Simulation summary

* NaAu2 (space group Fd-3m), -1.5% biaxial strain in the (001) plane, other dimensions held: PET-MAD-S 1.6 (machine-learned potential) energy relative to the unstrained structure 4.953 meV per atom, ⟨σ∥⟩ (tension positive) -2.701 GPa
* ordered Mg0.75Zn0.25O (space group R-3m, no. 166), under uniaxial strain of -1% in the [11-20] direction: PBE+D3(BJ) energy relative to the unstrained structure 0.917 meV per atom, tension-positive uniaxial stress -2.916 GPa
* Pd3Ag3Sn2 (space group Pmm2), +1% biaxial strain in the (001) plane: MACE-MPA-0 (machine-learned potential) energy relative to the unstrained structure 1.216 meV per atom, ⟨σ∥⟩ (tension positive) 1.071 GPa
* CdZnAsI (space group R3m, no. 160), (0001) in-plane biaxial strain of -3%: PBEsol (remark: without LO-TO splitting) highest-frequency Γ mode without LO–TO splitting 262 cm⁻¹
* GaVO4 (space group I-4m2, no. 119): PET-OMAD-S (machine-learned potential) (remark: without LO-TO splitting) highest-frequency Γ mode without LO–TO splitting 696 cm⁻¹
* Nb3Sn (space group Pm-3m, no. 221), [001]–[110] shear strain: +1.2%: PBEsol density of states N(E) averaged over approximately EF ± 0.2 eV 0.997 states/eV per atom, energy relative to the unstrained structure 0.724 meV per atom, stress in shear 1.058 GPa
* karrooite (MgTi2O5) (space group Cmcm), +2% biaxial strain in the (001) plane: PBE length of lattice vector a 3.828 Å, b-axis lattice constant 10.01 Å, lattice parameter c 9.978 Å, calculated density 3.474 g/cm3, mean NN distance 1.921 Å, shortest bond length from Mg to its first coordination sphere 2.048 Å [experiment: MgTi2O5 (Cmcm): a = 3.745, b = 9.728, c = 9.99 Å (diffraction, on the paper's own axes); unstrained MgTi2O5 (Cmcm): density 3.58 g/cm³]
* Cd4ZnS2Se3 (space group Imm2): Stillinger-Weber (force field) cell volume per atom 25.5 A^3/atom
* HfV3O8 (space group P2/m): PBEsol E_form -2.69 eV/atom
* Fe3NiB4 (space group Pm): PET-OMat-S (machine-learned potential) bulk modulus B0 258 GPa
* NbWO4 (space group Cmmm), -2.4% uniaxial strain along [100]: PBEsol cell volume per atom 11.1 A^3/atom
* Ba2TiSnO6 (space group P4/mmm), +1.2% biaxial strain in the (001) plane: PBEsol energy relative to the unstrained structure 3.546 meV per atom, ⟨σ∥⟩ (tension positive) 3.718 GPa
* Pd2CuIn (space group P-6m2): PET-MAD-S 1.6 (machine-learned potential) E_form -0.10 eV/atom
* ordered Mo5Ge1.5Si1.5 (space group Fmm2, no. 42): revTPSS density of states N(E) averaged over approximately EF ± 0.4 eV 0.681 states/eV per atom
* CsAu3Se2 (space group P-3m1, no. 164), (10-10) in-plane biaxial strain of -0.75%: MACE-MPA-0+D3(BJ) (machine-learned potential) lowest q = 0 optical phonon frequency ν_opt (minus sign if imaginary) 34.31 cm⁻¹
* InBNP (space group Pmm2): rev-vdW-DF2 density of states N(E) averaged over approximately EF ± 0.2 eV 0.359 states/eV per atom
* MgCdZn2Se4 (space group Pm): PBEsol directional harmonic mean hole mass ⟨1/mh*⟩⁻¹ 0.263 m0, G_Hill 20.20 GPa, aggregate Young's modulus Y (VRH) 54.12 GPa, Hill-averaged Poisson ratio 0.339, polycrystalline longitudinal sound velocity 4.119 km s⁻¹
* LaTiNO2 (space group Pmma, no. 51): HSE06 theoretical band-gap energy 1.77 eV
* cubic perovskite SrTiO3: PBEsol (remark: doubtful) directional harmonic mean hole mass ⟨1/mh*⟩⁻¹ 1.113 m0
* trigonal Te: PBEsol cell volume per atom 32.0 A^3/atom [experiment: volume 34.00 Å³/atom (diffraction)]
* alpha-LiGaO2 (space group R-3m), +2.4% uniaxial strain along [11-20]: MACE-MPA-0+D3(BJ) (machine-learned potential) cell volume per atom 8.9 A^3/atom [experiment: unstrained LiGaO2 (Pna21): volume 10.75 Å³/atom (diffraction)]
* Ag6InSn (space group P4/mmm): r2SCAN+D3(BJ) density of states N(E) averaged over approximately EF ± 0.2 eV 0.291 states/eV per atom
* Si2GeO6 (space group C222, no. 21), under uniaxial strain of +1.6% in the [100] direction: PBE maximum first-shell bond length around germanium 1.746 Å, average Poisson strain -0.560 %
* alpha-PbO2-type SnO2 (space group Pbcn), +2% biaxial strain in the (010) plane, other dimensions held: PBEsol mean NN distance 2.071 Å, shortest bond length from O to its first coordination sphere 2.071 Å, maximum first-shell bond length around oxygen 2.130 Å